Compound & Symmetry & System & Theory & Remark & Result & measured \\
\hline
ZrPt2Se6 & C2/m & +2.4% biaxial strain in the (001) plane & HSE06+D3 & - & unit-cell parameter a 14.38 Å; unit-cell edge length b 3.810 Å; lattice constant c 7.952 Å; crystallographic density Dx 7.562 g cm⁻³; average nearest-neighbor distance 2.526 Å; distance from platinum to the closest atom in its first coordination shell 2.462 Å & - \\
W2Ni6SiGe3 & I4mm & on the lattice of W2Ru6SiGe3 & r2SCAN & - & average nearest-neighbor distance 2.527 Å; mean first-shell distance at the Ni site 2.759 Å & - \\
MgSnBi2 & I-42d, no. 122 & at 6 GPa & PBEsol & - & V/N 33 Å³ per atom & - \\
Gd2Zr2O7 & C2/m & - & SOGGA & doubtful: it includes the strain energy of another functional's geometry & formation energy from the elements -3.4 eV per atom & - \\
ZrMn6GaSn5 & P-6m2, no. 187 & in the ZrMn6GaPb5 lattice & r2SCAN & - & net spin moment 1.7 μB/atom & - \\
Zr2CuAsP & P3m1, no. 156 & at 7.5 GPa & r2SCAN & doubtful: the cell may not be fully relaxed & D(E) averaged from about 0.2 eV below to about 0.2 eV above EF 0.498 states/eV per atom & - \\
SrCu3O4 & P4/mmm, no. 123 & - & MS1 & doubtful & net spin moment 0.2 μB/atom & - \\
MnFe2PtNi2 & C2/m & - & LDA & - & D(E) averaged from about 0.2 eV below to about 0.2 eV above EF 1.233 states/eV per atom; spin polarization near EF 23.54 %; largest atomic spin magnetic moment 2.722 Bohr magnetons & - \\
Ta4MgC2As & P-6m2, no. 187 & - & PET-OMat-S (machine-learned potential) & - & elastic tensor component C44 84.99 GPa; isotropic Poisson ratio (VRH) 0.230; speed of sound (longitudinal, polycrystalline) 4.771 km/s; S-wave velocity of the polycrystalline material 2.825 km/s; θD^el 375.1 K & - \\
CaTiIrAl & F-43m & - & r2SCAN & doubtful: two programs disagree under PBEsol & direction-averaged hole mass mh (harmonic mean) 1.080 mₑ & - \\
In2Al5P6As & R3m & - & HSE06 & - & calculated smallest direct gap 2.729 eV; median photon energy of the optical transitions 5.334 eV & - \\
Mn5Fe2Ni7 & P4/mmm, no. 123 & under biaxial strain of +1.2% in the (001) plane & SevenNet-l3i5 (machine-learned potential) & - & V/N 12 Å³ per atom & - \\
SrTa4O11 & P6322, no. 182 & uniaxial strain ∥ [1-100]: +2% & PBEsol & - & V/N 13 Å³ per atom & unstrained SrTa4O11 (P6322): volume 13.05 Å³/atom (295 K, diffraction) \\
Aurivillius-phase BBN & - & - & r2SCAN+D3(BJ) & - & electron effective mass 0.45 mₑ & - \\
B2 PdAl & Pm-3m, no. 221 & under biaxial strain of +1.6% in the (001) plane & EAM (force field) & - & V/N 16 Å³ per atom & - \\
Sc2Zr3Co2 & C2/m, no. 12 & - & HSE06 & - & formation energy from the elements 0.0 eV per atom & - \\
EuAu3Ga & I4mm, no. 107 & - & MACE-MPA-0 (machine-learned potential) & doubtful: it relaxed to a cell whose proportions differ from the given one's by over 8% & GH 5.47 GPa; polycrystalline Young's modulus (Hill) 15.97 GPa; elastic tensor component C11 76.33 GPa; elastic tensor component C12 54.90 GPa; elastic tensor component C13 74.26 GPa; elastic tensor component C33 101.2 GPa & - \\
Co3PtNi4 & Cm, no. 8 & - & HSE06 & doubtful: it includes the strain energy of another functional's geometry & formation energy from the elements -0.1 eV per atom & - \\
Ce2Pt4ZnSn3 & P-4m2 & - & HSE06 & - & D(E) averaged from about 0.2 eV below to about 0.2 eV above EF 0.401 states/eV per atom; spin polarization near EF -1.26 %; largest atomic spin magnetic moment 0.994 Bohr magnetons & - \\
AgInTeS & I212121, no. 24 & - & HSE06@PBE & - & calculated band gap 1.0 eV & - \\
Mg2Zn3S2Te3 & R3m & - & TM & doubtful: it includes the strain energy of another functional's geometry & formation energy from the elements -0.7 eV per atom & - \\
Y2BiO2 & I4/mmm, no. 139 & at 2.5 GPa & r2SCAN & - & unit-cell parameter a 3.836 Å; lattice constant c 13.29 Å; crystallographic density Dx 7.108 g cm⁻³; average nearest-neighbor distance 2.471 Å; distance from oxygen to the closest atom in its first coordination shell 2.212 Å; longest O–neighbour distance in the first coordination sphere 2.212 Å & Y2BiO2 (I4/mmm) at ambient pressure: a = 3.873, c = 13.247 Å (powder) \\
ZrRhAl5 & P4/mmm, no. 123 & - & SOGGA & - & V/N 17 Å³ per atom & - \\
Hf2TiSSe5 & P3m1, no. 156 & - & HSE06+D3 & - & calculated smallest direct gap 0.827 eV & - \\